Computed values

crystal  space group  system  functional  remark  IP [eV]  measured
(1 1 0) zinc-blende Si0.5Ge0.5 surface  -  H-terminated 9.9 Å slab  LDA  -  4.49  -
ordered Mo0.75W0.25S2  -  2D slab  GGA-PBEsol  -  5.88  -
(0001) phenacite-type Ge3N4 surface  -  7.8 Å thick film  r²SCAN  -  6.16  -
SnGeSb4Te8  P2/m  sheet, 1 layer  rev-vdW-DF2  -  4.96  -
CsGaS2-mC16  C2/c  (001) surface, 13.8 Å film  GGA-PBE  -  5.24  -
ordered GaSe0.5S0.5  P3m1, #156  2D slab, number of layers: 1  PBE+D3(BJ)  doubtful  6.16  -
(11-20) ordered In0.8Ga0.2As0.4Sb0.6 surface  R3m, #160  4.4 Å thick film  GGA-PBE  -  4.80  -
(0001) hexagonal GeO2 surface  -  5.7 Å thick film  HSE06@PBE  -  9.49  -
(1 1 1) Cs2HfCl6 surface  Fm-3m, #225  11.9 Å thick film  HSE06@PBE  -  7.81  -
PtS2  -  sheet  rSCAN  -  6.68  -
(0 1 0) Sc4AlInN6 surface  Cmmm, #65  13.4 Å thick film  GGA-PBEsol  -  3.87  -
CrAsS4  -  sheet  LAK  not the ground state  6.44  -
(1 0 0) ordered Hf0.5Zr0.5O2 surface  Cmmm, #65  6.8 Å thick film  r²SCAN  -  7.70  -
Al2NP  P3m1  (11-20) surface, 8.6 Å film  rSCAN  -  5.28  -
Sb4SeTe5  C2/m  sheet, 2 layers  PBEsol+D3  -  4.85  -
quartz (SiO2)  P3_221, #154  (0001) surface, 9.2 Å thick film  GGA-PBE  -  8.36  SiO2 (amorphous): ionisation energy 9.4 eV
(11-20) PbCdSSe surface  R3m, #160  10.6 Å thick film  r²SCAN  -  5.43  -
MgPb3O4  I4mm, #107  2D slab, thickness of 2 layers  LDA  doubtful  4.72  -
(11-20) ordered Mg0.5Zn0.5Se surface  P3m1, #156  8.2 Å thick film  GGA-PBE  -  6.02  -
(11-20) ordered AlP0.5As0.5 surface  R3m, #160  4.0 Å thick film  LDA  -  6.02  -
(1 0 0) Cd2ZnS3 surface  C2, #5  18.0 Å thick film  r²SCAN  -  6.28  -
Sb2S3  C2/m, #12  2D slab, thickness of 2 layers  PBE+D3(BJ)  -  5.85  -
ordered InTe0.5Se0.25S0.25  Pm, #6  2D slab, number of layers: 1  vdW-DF  doubtful  5.15  -
(0 0 1) TiGe2O6 surface  C2, #5  5.8 Å thick film  LDA  -  7.25  -
1T-HfS2  -  2D slab, thickness of 3 layers  HSE06  -  6.95  -
(11-20) GaAl2P3 surface  P3m1, #156  3.9 Å thick film  GGA-PBEsol  -  5.88  -
InAs  -  (110) film, about 9 Å thick  GGA-PBEsol  -  4.92  -
ordered GaSe0.625Te0.125S0.25  -  2D slab  MS2  doubtful  5.69  -
(1 1 0) rock-salt KH surface  -  7.9 Å thick film  rev-vdW-DF2  -  3.57  -
wurtzite CdSe  P63mc  (11-20) surface, 8.6 Å film  HSE06  -  6.41  CdSe (P63mc): ionisation energy 6.62 eV (photoemission)
(0 0 1) ordered Ge0.5Si0.5O2 surface  P2_1, #4  14.3 Å thick film  PBE0@PBE  -  9.91  -
(0 0 1) rock-salt AlN surface  -  6.1 Å thick film  LDA  -  5.16  AlN (P63mc): ionisation energy 9.5 eV (air-exposed epitaxial film, unchanged after sputter and anneal, synchrotron ARUPS)